1. cotunnite-type CaH2 (space group Pnma): r2SCAN calculated band gap 3.50 eV
2. cubic Co3Sb (space group Pm-3m): PBEsol (remark: without LO-TO splitting) maximum zone-center phonon frequency (no LO-TO splitting) 282 cm-1
3. monoclinic SrMgO4 (space group C2), ε_biax = +0.5% in the (100) plane: HSE06 calculated smallest valence-to-conduction band gap at the same k-point 5.313 eV, hole conductivity effective mass (directional harmonic mean) 1.840 m_0, median photon energy hν for optical transitions 12.38 eV, strain-induced change in total energy 0.250 meV per atom, avg. in-plane stress (+ = tension) 0.993 GPa
4. CF4 phase II, at a pressure of 0.5 GPa: HSE06+D3 calculated band gap 11.99 eV
5. M-type GdTaO4: PBEsol a 6.993 Å, unit-cell parameter b 11.02 Å, c 5.067 Å, ρ_calc 8.944 g/cm3, mean nearest-neighbour (NN) spacing 1.973 Å, interaxial angle β in the conventional cell 130.1 deg; vs experimental value: b = 11.07 Å (on the paper's own axes)
6. tetragonal NiAg3 (space group P4/nmm): optPBE-vdW density of states within about 0.2 eV of the Fermi energy 0.572 states/eV per atom, near-E_F spin polarization -36.83 %, largest atomic spin magnetic moment 0.390 μ_B
7. cubic EuPt4Ag (space group F-43m): PET-OMat-S (machine-learned potential) (remark: not the ground state) formation energy per atom -0.57 eV per atom
8. tetragonal Ta2FeSi2 (space group P4/mbm), at a pressure of 8 GPa: PBEsol V/N 13.6 A^3/atom
9. monoclinic Na2SiSe3 (space group P2_1/c), at the lattice parameters of Ag2SiSe3: HSE06 calculated smallest valence-to-conduction band gap at the same k-point 3.384 eV
10. rhombohedral Al4B3P3As4 (space group R3m): SCAN (remark: doubtful: it includes the strain energy of another functional's geometry) formation energy per atom -0.18 eV per atom
11. orthorhombic LiTcO4 (space group Cmcm), at the lattice parameters of LiMnO4: HSE06 mean nearest-neighbour (NN) spacing 1.744 Å, mean Tc-site bond distance (CN = 4) 1.689 Å
12. Ba2Pd4AuSb3 (space group P-4m2): SevenNet-l3i5 (machine-learned potential) (remark: without LO-TO splitting) maximum zone-center phonon frequency (no LO-TO splitting) 145 cm-1
13. cubic MnTcF6 (space group Fm-3m), antiferromagnetic order between adjacent (111) planes: r2SCAN (remark: doubtful: a missing or small moment may come from starting with too little spin, or none) density of states within about 0.4 eV of the Fermi energy 1.035 states/eV per atom, E − E_FM (FM-initialized reference) 2057 meV per Mn atom
14. rhombohedral K2NaYCl6 (space group R-3), ε_biax = +1.5% in the (0001) plane: PBEsol V/N 28.6 A^3/atom
15. monoclinic CdHgZn2Te4 (space group Cm), (001)-plane biaxial strain: +1%, cell clamped out of plane: Stillinger-Weber (force field) strain-induced change in total energy 2.054 meV per atom, avg. in-plane stress (+ = tension) 1.041 GPa
16. Ti3AlC2 MAX phase, shear strain of +1.5% between the [1-100] and [0001] directions: r2SCAN+D3(BJ) density of states within about 0.4 eV of the Fermi energy 0.294 states/eV per atom, strain-induced change in total energy 1.187 meV per atom, shear stress σ_s 2.042 GPa